Simulation summary

* SrHOI (No. 62): r2SCAN meta-GGA atomic volume 22 Å³ per atom
* ZnCuScMg (No. 216): GGA-PBEsol atomic volume 16 Å³ per atom
* wurtzite-stannite CdCu₂SiS₄: GGA-PBEsol atomic volume 19 Å³ per atom; vs expt.: volume = 19.24 Å³/atom (diffraction)
* AlNb₄C₂As (No. 187): r²SCAN+D3(BJ) atomic volume 14 Å³ per atom
* AuWTa (No. 129): PET-OMAD-S (machine-learned potential) atomic volume 17 Å³ per atom
* Os₂RuZn₃F₁₈ (No. 143): GGA-PBEsol atomic volume 13 Å³ per atom
* AlTi₂C MAX phase (No. 194): r2SCAN meta-GGA atomic volume 14 Å³ per atom
* Pb₂CN₂Br₂ (No. 12): r2SCAN meta-GGA atomic volume 23 Å³ per atom